With PBEsol, we obtain for SnSi4 (space group R3m) (-1.2% biaxial strain in the (0001) plane) a volume of 22.2 Å³ per atom. Calculations on Cd<sub>4</sub>Hg<sub>2</sub>STe<sub>5</sub> (space group P3m1) (-1% uniaxial strain along [0001]) with PBE yield a volume of 34.6 Å³ per atom. Calculations on K<sub>3</sub>Li<sub>3</sub>PAs (space group R3m) (-0.8% biaxial strain in the (0001) plane) with PET-MAD-S 1.6 (machine-learned potential) yield a volume of 27.1 Å³ per atom. Calculations on InGaPAs (space group R3m) (+1% biaxial strain in the (0001) plane) with PET-OMat-S (machine-learned potential) yield a volume of 25.5 Å³ per atom. Calculations on ordered Hf<sub>0.25</sub>Ti<sub>0.75</sub>O<sub>2</sub> (space group P2/m) with PBE yield a volume of 11.1 Å³ per atom. Calculations on Ge<sub>3</sub>S<sub>2</sub>Se<sub>4</sub> (space group P3m1) with PBE+D3(BJ) yield a volume of 21.3 Å³ per atom. Experimentally, InFeO3 (P63/mmc) has a volume of 11.67 Å³/atom (296 K, diffraction). Calculations on LiNbO3-type InFeO<sub>3</sub> with PBEsol (remark: not the ground state; doubtful) yield a volume of 10.7 Å³ per atom. Calculations on ordered PtGe<sub>0.25</sub>Si<sub>0.75</sub> (space group Pm) with WC yield a volume of 15.5 Å³ per atom. With PBEsol, we obtain for Mn<sub>2</sub>CoNiGe<sub>2</sub> (space group P-6m2) (-0.5% biaxial strain in the (0001) plane) a volume of 11.8 Å³ per atom. Calculations on Zr<sub>5</sub>TaC<sub>4</sub> (space group P3m1) (at 1.5 GPa) with PW91 yield a volume of 15.3 Å³ per atom. In experiments on VB2 (P6/mmm), the volume is 7.93 Å³/atom (295 K, diffraction). With PBEsol, we obtain for VB<sub>2</sub> (space group P6<sub>3</sub>/mmc) a volume of 8.2 Å³ per atom. Calculations on Co2PdNiGe4 (space group Pm) with PBEsol yield a volume of 13.6 Å³ per atom. With PBE, we obtain for CGeSi<sub>6</sub> (space group P3m1) a volume of 18.2 Å³ per atom. Calculations on HfSi<sub>3</sub>C<sub>2</sub>Ge<sub>2</sub> (space group P3m1) with LDA yield a volume of 14.7 Å³ per atom. Calculations on ordered Ge<sub>0.5</sub>Si<sub>0.5</sub>O<sub>2</sub> (space group C2) (+1.6% biaxial strain in the (001) plane) with PBEsol yield a volume of 16.1 Å³ per atom. In the lab, AgCuS (Pmc21) shows a volume of 17.58 Å³/atom (13 K, diffraction). Calculations on AgCuS (space group Pnma) with PET-OMAD-S+D3(BJ) (machine-learned potential) (remark: doubtful: it relaxed to a cell whose proportions differ from the given one's by over 8%) yield a volume of 15.6 Å³ per atom.